Computed values

crystal; space group; case; method; volume [Å³ per atom]; measured
paraguanajuatite (Bi2Se3); -; uniaxial [11-20] strain of -1.2%; HSE06+D3(BJ); 27.1; unstrained Bi2Se3 (R-3m): volume 28.38 Å³/atom (diffraction)
Cu2In; R3m; -; DFT (r2SCAN); 15.6; -